Calculated properties

Crystal & Symmetry & Case & Method & Volume [Å³ per atom] & measured \\
\hline
ordered Mg$_{0.5}$Zn$_{0.5}$Te & R3m & at 1.5 GPa & GGA-PBEsol & 29.5 & - \\
BiTi$_2$LaO$_6$ & R32 & - & GGA-PBEsol & 12.0 & - \\
AlIn$_2$Sb$_3$ & I-4m2 & - & DFT-LDA & 32.1 & - \\
Al$_2$GaSb$_2$As & Imm2 & +1% biaxial strain in the (001) plane & r²SCAN & 27.4 & - \\
Mo$_3$NbN$_4$ & P-6m2 & -2% biaxial strain in the (10-10) plane & r²SCAN & 10.0 & - \\
Pb$_2$CGe & P3m1 & - & optB86b-vdW & 24.4 & - \\
Nb10Cr3Si & P63/mmc & - & GGA-PBE & 17.2 & - \\
Au$_2$MnBa & P4/mmm & -0.5% biaxial strain in the (110) plane & GGA-PBEsol & 21.9 & - \\
In$_3$P$_2$As & P3m1 & - & SevenNet-l3i5 (machine-learned potential) & 27.5 & - \\
Ba2MnMoO6 & Fm-3m & - & MACE-MPA-0+D3(BJ) (machine-learned potential) & 14.2 & volume = 13.62 Å³/atom (diffraction) \\
BiLiH$_6$ & R-3 & - & PET-MAD-S 1.6 (machine-learned potential) & 11.2 & - \\
zinc-blende SiC & - & - & MACE-MPA-0+D3(BJ) (machine-learned potential) & 10.3 & volume = 10.35 Å³/atom (diffraction) \\
PdNb2S3Se3 & Cm & +0.8% uniaxial strain along [010] & vdW-DF2 & 23.6 & - \\
Co$_3$Ir & Cmc2$_1$ & - & PET-OMat-S (machine-learned potential) & 11.9 & - \\
ordered InTe$_{0.5}$Se$_{0.5}$ & P4/mmm & at 6 GPa & r²SCAN & 23.6 & - \\
PbHfGeSiO$_8$ & P-1 & - & PET-MAD-S 1.6 (machine-learned potential) & 10.8 & - \\
ordered W$_{0.75}$Mo$_{0.25}$ & P2/m & - & PET-OMat-S (machine-learned potential) & 16.1 & - \\
Al$_4$In$_2$N$_5$Sb & P3m1 & - & DFT-LDA & 14.0 & - \\
Nb$_2$Ta$_2$HfC$_5$ & Cm & - & PET-OMAD-S (machine-learned potential) & 11.2 & - \\
InGaO3 & P63/mmc & +1.6% biaxial strain in the (0001) plane & PET-MAD-S 1.6 (machine-learned potential) & 11.7 & unstrained InGaO3 (P63/mmc): volume = 11.42 Å³/atom (diffraction) \\
SnGeSTe & R3m & - & DFT-LDA & 24.9 & - \\
ZrS2 & P-3m1 & - & DFT-LDA & 21.1 & - \\
TiBaO$_2$S & P4/mmm & - & CHGNet 0.3.0 (machine-learned potential) & 16.4 & - \\
MoV4C5 & R-3m & at 8 GPa & r²SCAN & 9.0 & - \\